formula, space group, case, theory, result, experimental value
ScIn2AlO6, "R3, no. 146", R3 order with 100% unlike pairs, DFT-PBEsol, lattice constant a 5.271 Å; lattice constant c 13.98 Å; density 5.885 g/cm³; mean distance to the nearest neighbour 1.988 Å, -
Mo3ReS5Se3, "P3m1, no. 156", -, PBE+D3(BJ), lattice constant a 3.211 Å; lattice constant c 24.43 Å; density 6.633 g/cm³; mean distance to the nearest neighbour 2.440 Å; shortest distance from Mo to its first shell of neighbours 2.405 Å; longest distance from Mo to its first shell of neighbours 2.523 Å, -
Mn3CoNi4, "Cmmm, no. 65", -1.6% biaxial strain in the (001) plane, DFT-PBE, lattice constant a 5.212 Å; lattice constant b 13.34 Å; lattice constant c 2.701 Å; density 8.111 g/cm³; mean distance to the nearest neighbour 2.492 Å; shortest distance from Co to its first shell of neighbours 2.479 Å, -
delafossite CuScO2, "R-3m, no. 166", -, DFT-PBEsol, lattice constant a 3.198 Å; lattice constant c 17.05 Å; density 4.635 g/cm³; mean distance to the nearest neighbour 1.898 Å, "a = 3.22, c = 17.1 Å (3-layer polytype, powder)"
Ba2LaTaO6, "R-3, no. 148", at 8 GPa, DFT-PBE, lattice constant a 6.097 Å; lattice constant c 14.53 Å; density 7.354 g/cm³; mean distance to the nearest neighbour 2.164 Å; shortest distance from O to its first shell of neighbours 1.996 Å; longest distance from O to its first shell of neighbours 1.996 Å, -
matlockite (PbFCl), P4/nmm, -1.5% biaxial strain in the (001) plane, DFT-PBE, lattice constant a 4.081 Å; lattice constant c 7.539 Å; density 6.920 g/cm³; mean distance to the nearest neighbour 2.735 Å; shortest distance from F to its first shell of neighbours 2.556 Å; longest distance from F to its first shell of neighbours 2.556 Å, "unstrained PbFCl (matlockite, P4/nmm): density = 7.05 g/cm³; unstrained PbFCl (matlockite, P4/nmm): a = 4.106, c = 7.23 Å (299 K, X-ray diffraction)"
GeSc2SeTe3, "Imm2, no. 44", -2.4% biaxial strain in the (001) plane, DFT-PBE, lattice constant a 5.672 Å; lattice constant b 5.749 Å; lattice constant c 11.68 Å; density 5.441 g/cm³; mean distance to the nearest neighbour 2.757 Å; shortest distance from Se to its first shell of neighbours 2.549 Å, -
cubic SrTiO3, "Pm-3m, no. 221", -, DFT-PBEsol, lattice constant a 3.888 Å; density 5.183 g/cm³; mean distance to the nearest neighbour 2.105 Å, "a = 3.91 Å (single crystal, substrate, X-ray diffraction), density = 5.118 g/cm³ (cubic perovskite, ceramic, X-ray (theoretical) density from measured unit cell volume, X-ray diffraction)"
Ca6SiGeO2, Imm2, +1.6% uniaxial strain along [100], DFT-PBE, lattice constant a 6.794 Å; lattice constant b 9.437 Å; lattice constant c 6.698 Å; density 2.886 g/cm³; mean distance to the nearest neighbour 2.523 Å; shortest distance from Ge to its first shell of neighbours 3.074 Å, -
LiAuF6, R-3, -1.6% biaxial strain in the (0001) plane, DFT-PBEsol, lattice constant a 4.990 Å; lattice constant c 13.80 Å; density 5.321 g/cm³; mean distance to the nearest neighbour 1.927 Å; shortest distance from F to its first shell of neighbours 1.911 Å; longest distance from F to its first shell of neighbours 2.039 Å, "unstrained LiAuF6 (R-3): a = 5.003, c = 13.716 Å (299 K, synchrotron powder XRD)"
ScInGa2O6, "R3, no. 146", -, DFT-PBE, lattice constant a 5.277 Å; lattice constant c 14.11 Å; density 5.786 g/cm³; mean distance to the nearest neighbour 2.027 Å; shortest distance from In to its first shell of neighbours 2.115 Å; longest distance from In to its first shell of neighbours 2.305 Å, -
CaFe2Mn2O8, C2/m, -, PBE+U, lattice constant a 12.68 Å; lattice constant b 3.002 Å; lattice constant c 9.358 Å; β of the conventional cell 128.5 °, -